Benchmark for Rb2TeCl6 (Fm-3m)

### Band gap
| source | value | notes |
|---|---|---|
| DFT (PBEsol) | 2.29 eV | calculated |
| GLLB-SC | 3.59 eV | calculated |
| HSE03 | 2.93 eV | calculated |
| GW (G₀W₀@PBE) | 3.74 eV | calculated |
| DFT (PBE) | 2.32 eV | calculated |
| DFT (r2SCAN) | 2.77 eV | calculated |
| AM05 | 2.28 eV | calculated |
| HSE06@PBE | 3.07 eV | calculated |
| DFT (LDA) | 2.19 eV | calculated |
| lab | 2.38 eV | optical gap, 300 K, diffuse reflectance |

### Volume
| source | value | notes |
|---|---|---|
| DFT (r2SCAN) | 30.44 Å³/atom | calculated |
| DFT (LDA) | 26.61 Å³/atom | calculated |
| DFT (PBEsol) | 29.78 Å³/atom | calculated |
| MACE-MPA-0 (machine-learned potential) | 33.15 Å³/atom | calculated |
| lab | 29.66 Å³/atom | diffraction |
| lab | 29.77 Å³/atom | diffraction |

### Formation energy
| source | value | notes |
|---|---|---|
| DFT (LDA) | -1.489 eV/atom | calculated |
| MACE-MPA-0 (machine-learned potential) | -1.417 eV/atom | calculated |
| lab | -1231 kJ/mol, or -1.418 eV/atom | formation enthalpy, powder, 298 K, solution calorimetry in hydrochloric acid |

### Lattice constant a
| source | value | notes |
|---|---|---|
| DFT (LDA) | 9.858 Å | calculated |
| lab | 10.257 Å | K2PtCl6 type, 298 K, X-ray powder diffraction |
| lab | 10.233 Å | K2PtCl6 type, single crystal, Weissenberg and precession X-ray |
| lab | 10.25 Å | K2PtCl6 type (J1_1) |

### Density
| source | value | notes |
|---|---|---|
| DFT (LDA) | 3.514 g/cm³ | calculated |
| lab | 3.16 g/cm³ | K2PtCl6 type, 298 K, under carbon tetrachloride, pycnometry |
| lab | 3.146 g/cm³ | - |